- Zr4SnSe10, two-dimensional (2D) nanosheet: optPBE-vdW calculated widest gap near the Fermi level 0.429 eV, calculated gap between filled and empty levels 0.429 eV
- Y3Au5 (space group P-62m), (10-10) surface, 6.3 Å thick film: HSE density of states within about 0.2 eV of the Fermi level 0.547 states/eV per atom
- Nb3S4 (space group P63/m), Br substituting for S (6-fold site), Br doping level: 12.5%: GGA-PBEsol density of states within about 0.4 eV of the Fermi level 0.389 states/eV per atom
- wurtzite AlSb (space group P63mc): PET-OMAD-S+D3(BJ) (machine-learned potential) shear modulus (Hill average) 27.51 GPa, Young's modulus (Hill average) 70.66 GPa, elastic constant C11 94.77 GPa, elastic constant C12 39.69 GPa, elastic constant C13 29.59 GPa, elastic constant C33 103.9 GPa [experiment: AlSb (F-43m): shear modulus = 31.9 GPa, Young's modulus = 83 GPa (polycrystal, 298 K)]
- MgLaY, film with its surfaces parallel to the (100) planes, with a thickness of about 8 Å: HSE12s+SOC (remark: doubtful: this k-mesh is coarse for a metal) work function 3.01 eV
- Sr2Pd3CuZn4 (space group P-4m2): r²SCAN+D3(BJ)-ATM formation energy -0.46 eV per atom
- 6R-TaSe2, P substituting for Se (site 4 of 4), P doping level: 25%: rVV10 density of states within about 0.4 eV of the Fermi level 0.441 states/eV per atom
- BaAgGaGe2 (space group I-4m2), (100) surface, 6.9 Å thick film: r²SCAN surface energy 0.68 J/m²